According to AM05, ZrTi2PdSi4 in Pm, no. 6 has a calculated band gap of 0.00 eV.
When unstrained ScP (Fm-3m) is measured, the band gap is 1.1 eV. At the HSE level, ScP (scandium phosphide) in P-6m2, no. 187 (uniaxially strained by +1.5% along [11-20]) shows a calculated band gap of 0.00 eV.
At the DD-RSH-CAM level, MgHg2ZnTe4 in P-4m2, no. 115 shows a calculated band gap of 1.31 eV.
According to GGA-PBEsol, V10CuAu in C2/m, no. 12 (under +3% shear between [010] and [100]) has a calculated band gap of 0.00 eV.
At the HSE level, Hf5Fe4Ge in P4/mmm, no. 123 shows a calculated band gap of 0.00 eV.
At the r²SCAN+SOC level, AgBiTe in C2/c, no. 15 shows a calculated band gap of 0.32 eV.
According to GGA-PBEsol, ZnCoCr3AlSe8 in R3m, no. 160 (remark: not the ground state) has a calculated band gap of 0.00 eV.
According to mBEEF, Mn4NiC2As in P-6m2, no. 187 (-0.8% (11-20) biaxial strain) has a calculated band gap of 0.00 eV.
According to GGA-PBEsol, Ag2CdSiTe4 in Aem2 (remark: doubtful: it relaxed to a cell whose proportions differ from the given one's by over 8%) has a calculated band gap of 0.00 eV.
At the WC level, RbCoS2 in R-3m shows a calculated band gap of 0.72 eV.
According to r²SCAN, Mo10CuAgAl4 in I-42m, no. 121 has a calculated band gap of 0.00 eV.
At the HSE06+D3 level, triclinic tetrathiafulvalene (C6H4S4) (under 4.5 GPa) shows a calculated band gap of 2.24 eV.
According to GGA-PBEsol, Ca2ZnNSb in P21/m, no. 11 (-1% (100) biaxial strain) (remark: doubtful: the gap is so narrow that the bands may be crossed or inverted) has a calculated band gap of 0.04 eV.
According to DFT-LDA, C4H9NO2Se in P-1 has a calculated band gap of 3.59 eV.
According to HSE, GaO in P41212 has a calculated band gap of 4.88 eV.
According to HSE, Hf6PbAs2 in P3, no. 143 (with the lattice vectors of Hf6GeAs2) has a calculated band gap of 0.00 eV.
According to HSE, Ca2MoO5 in C2 has a calculated band gap of 4.54 eV.
Measurements on unstrained MnO (Fm-3m) find a band gap of 3.7 eV. According to GGA-PBEsol, MnO (manganese(II) oxide) in R-3m, no. 166 (-1.2% (0001) biaxial strain) has a calculated band gap of 0.94 eV.
According to r²SCAN+D3(BJ), C7H11NO5 in P-1, no. 2 (uniaxially strained by +1% along [010]) has a calculated band gap of 2.98 eV.
At the r²SCAN level, Pb2Hg5SeTe6 in R3m shows a calculated band gap of 0.00 eV.
At the HISS+SOC level, Sc4RuPd2Zn in R-3m, no. 166 shows a calculated band gap of 0.00 eV.
According to HSE, Mg3Hg2Zn3S8 in P3m1, no. 156 (with the lattice vectors of Cd3Hg2Zn3S8) has a calculated band gap of 1.92 eV.
According to HSE12, UOsGa5 in P4/mmm, no. 123 has a calculated band gap of 0.00 eV.
According to GGA-PBEsol, Fe2Se3 in R-3 has a calculated band gap of 0.00 eV.
According to HSE06+D3(BJ), Bi4Sb2Se9 in Cm, no. 8 has a calculated band gap of 0.64 eV.
When CaAl2S4 (Fddd) is measured, the optical gap is 4.83 eV (at 13 K, by optical absorption, on a single crystal). According to PBEsol+D3, CaAl2S4 (calcium thioaluminate) in I4/m, no. 87 has a calculated band gap of 3.42 eV.
According to GGA-PBEsol, CoPd4Ni8 in C2/m, no. 12 has a calculated band gap of 0.00 eV.
At the GGA-PBEsol level, W2Co4CuNi in P4/nmm shows a calculated band gap of 0.00 eV.
According to GGA-PBEsol, WCoRu3 in Cm, no. 8 (uniaxial ε_[001] = +1%, ε⊥ = 0) has a calculated band gap of 0.00 eV.
According to GGA-PBEsol, W2MnRu3 in P4/mmm, no. 123 (remark: not the ground state) has a calculated band gap of 0.00 eV.
At the PBEsol+DMFT level, Fe2PtAu3Ir2 in Pmmm, no. 47 (+0.8% (010) biaxial strain) shows a calculated band gap of 0.00 eV.
At the HISS level, LiSc2BiO6 in R3, no. 146 (-0.75% (0001) biaxial strain) shows a calculated band gap of 4.75 eV.